Calculations on InAlGaSb3 (space group Cm) with PBE yield an E_f of -0.13 eV/atom.

With PBEsol, we obtain for K5NaSe3 (space group P-62m) a lowest Γ-point phonon frequency excluding acoustic modes (imaginary reported as negative) of -33.78 cm-1.

With PBE+U, we obtain for SbCoO3 (space group R3) a magnetization M of 0.00 μB per atom.

With LDA, we obtain for ZrSiS (space group P4/nmm) ((001) biaxial strain, ε∥ = +1%, ε⊥ = 0) a lowest Γ-point phonon frequency excluding acoustic modes (imaginary reported as negative) of 132.5 cm-1.

Calculations on ordered Hf0.25Ti0.25Zr0.5S2 (space group C222) with GFN1-xTB (tight binding) (remark: doubtful) yield a CBM effective mass of 4.88 m_e.

Calculations on Hf2Co12P7 (space group P-6) with SevenNet-0 (machine-learned potential) yield an isotropic shear modulus μ (Hill approximation) of 58.37 GPa, a Hill-averaged Young's modulus of 160.9 GPa, a stiffness matrix element C11 of 295.1 GPa, a stiffness matrix element C12 of 184.7 GPa, a stiffness matrix element C13 of 186.1 GPa and a stiffness matrix element C33 of 276.0 GPa.

Calculations on WSnMo2S8 (space group P-6m2) with rev-vdW-DF2 yield a mean atomic volume of 18.9 Å³/atom.

Calculations on Co3Al4 (space group C2/m) with PBEsol yield an average DOS within approximately ±0.2 eV of the Fermi level of 0.553 states/eV per atom.

Calculations on In3PSb2 (space group I-4m2) (+1.5% (001) biaxial strain) with B3LYP yield a calculated band gap Eg of 0.49 eV.

With PBE, we obtain for LiMg3 (space group Fm-3m) an average DOS within approximately ±0.2 eV of the Fermi level of 0.323 states/eV per atom and an average Fermi velocity of 10.13 10⁵ m/s.

Calculations on 8H-SiC (space group P63mc) (-1.5% uniaxial strain along [11-20]) with PBE yield a CBM effective mass of 0.38 m_e. In the lab, unstrained SiC (6H, P63mc) shows an electron mass of 0.61 m_e.

Calculations on ordered Ta0.5Nb0.5C (space group P4/mmm) with r2SCAN yield an average DOS within approximately ±0.2 eV of the Fermi level of 0.321 states/eV per atom and an average Fermi velocity of 9.045 10⁵ m/s.

With PBEsol, we obtain for ZrSiO4 (space group Cmmm) (on the lattice of ZrGeO4) a CBM effective mass of 0.49 m_e.

With PBEsol, we obtain for YLuF6 (space group P2/m) a CBM effective mass of 0.54 m_e.

With PBEsol, we obtain for Pr2SnAu2 (space group P4/mbm) a magnetization M of 0.90 μB per atom.

With PBE, we obtain for a free-standing 2D crystal of LiGaBr4 (remark: doubtful) a CBM effective mass of 0.66 m_e.

Calculations on Co3LaB (space group Pm-3m) with LDA yield an average DOS within approximately ±0.2 eV of the Fermi level of 0.731 states/eV per atom, a spin polarisation in the vicinity of the Fermi level of -45.79 % and a max. atomic spin moment ms of 0.259 μB.

Calculations on HgZnSe2 (space group P3m1) (+1.5% shear strain between [11-20] and [1-100]) with MACE-MPA-0+D3(BJ) (machine-learned potential) yield an elastic strain energy of 0.231 meV per atom and a shear component of the stress tensor of 0.192 GPa.

Calculations on NaH (space group Fm-3m) with LDA yield a static k value of 9.0.

With PBE0, we obtain for wurtzite CuCl a calculated band gap Eg of 2.50 eV. In the lab, CuCl (sphalerite, F-43m) shows a band gap of 3.4 eV (4.2 K, direct).

With PBE, we obtain for a free-standing 2D crystal of VSeTe an in-plane ⟨Y2D⟩ of 64.82 N/m and a max. atomic spin moment ms of 0.971 μB.

With LDA, we obtain for MoReS2Te2 (space group Pm) (8 GPa) (remark: doubtful: the average over energy may be far from the value at the Fermi level itself, and can even change the other way) an average DOS within approximately ±0.4 eV of the Fermi level of 0.244 states/eV per atom.

With PBE+D3(BJ)+SOC, we obtain for SnO (space group Pmn2_1) (+1% (010) biaxial strain) (remark: doubtful: it relaxed to a cell whose proportions differ from the given one's by over 8%) an elastic strain energy of 0.816 meV per atom and an average in-plane stress (tensile positive) of 0.734 GPa.

With PBEsol, we obtain for SnS (space group Pnma) (remark: doubtful) an average high-frequency dielectric constant of 18.51 and a directionally averaged long-wavelength refractive index of 4.303. Measurements on SnS (Pnma) find an electronic permittivity of 19 (single crystal, along b, 300 K, oscillator fit to polarised far-infrared reflectivity). Measurements on SnS (Pnma) find a refractive index of 3.6 (single crystal, doped, infrared reflectivity).